| Formula | Symmetry | System | expt. | Theory | Average volume per atom [Å^3/atom] |
|---|---|---|---|---|---|
| SrRh4Ge4 | I4/m | no spin | - | r2SCAN | 18.5 |
| Al2Au2V6C3 | P-3m1 | - | - | r2SCAN | 12.5 |
| Al3CuTi | P4/mmm | - | - | r2SCAN | 14.9 |
| NaAs4O6Cl | P6/mmm | - | - | vdW-DF3-opt2 | 17.3 |
| Y2Ca3O6 | C2 | - | - | r2SCAN | 14.9 |
| Co2Pr2Si2I | I4/mmm | - | - | r2SCAN | 22.2 |
| AlCuAu2 | Fm-3m | - | - | r2SCAN | 15.1 |
| In2NiY | Cmcm | - | volume 20.52 Å³/atom (diffraction) | r2SCAN | 20.6 |
| Pd2YBa | Pmmn | - | - | r2SCAN | 27.0 |
| Pb6O10B3Br | Pbcm | - | - | r2SCAN | 17.3 |
| In2HgSe4 | P-42m | - | In2HgSe4 (I-4): volume 28.00 Å³/atom (diffraction) | r2SCAN | 29.4 |
| Ta2RhCuS4 | P-1 | without spin polarization | - | r2SCAN | 18.2 |
| SrRb2Br4 | C2 | - | - | r2SCAN | 35.6 |
| GaIrBa | P4/nmm | - | - | r2SCAN | 24.8 |
| Tl3Pd2NiY3 | P-62m | - | - | r2SCAN | 21.5 |
| rocksalt LaS | - | - | volume 24.24 Å³/atom (diffraction) | r2SCAN | 25.5 |
| PaN2 | Fm-3m | - | - | r²SCAN+rVV10 | 13.2 |
| Ca9Sr2O11 | P-1 | - | - | r2SCAN | 14.4 |
| WSiO5 | Cc | - | - | r²SCAN+rVV10 | 12.3 |
| LaCoGe | P4/nmm | no spin | LaCoGe (P4/nmm): volume 20.60 Å³/atom (diffraction) | r2SCAN | 20.7 |
| Pt6Sb2P | I4/mmm | - | - | PBE | 17.7 |
| UOs2Si2 | I4/mmm | - | - | r2SCAN | 16.7 |
| Pt3CoSb8 | R-3 | - | - | r2SCAN | 22.2 |
| La2TeS2 | P-3m1 | - | - | r²SCAN+rVV10 | 30.1 |
| LuCs3As2 | Ibam | - | - | r2SCAN | 42.5 |
| KCu3S2 | P-3m1 | - | KCu3S2 (C2/m): volume 18.23 Å³/atom (diffraction) | r2SCAN | 23.3 |
| LiZnPS4 | I-4 | - | volume 20.96 Å³/atom (diffraction) | r2SCAN | 21.4 |
| CeN2H2 | P-1 | without spin polarization | - | r²SCAN+rVV10 | 10.3 |
| BiMg2BaSb | P3m1 | - | - | HSE06 | 33.3 |
| TaLi4O4F | C2/m | - | - | r²SCAN+rVV10 | 8.6 |
| Ni6Ac2La3Si6 | I4/mmm | - | - | r²SCAN+rVV10 | 19.3 |
| FeSi-type ZrSb | - | - | - | r2SCAN | 22.8 |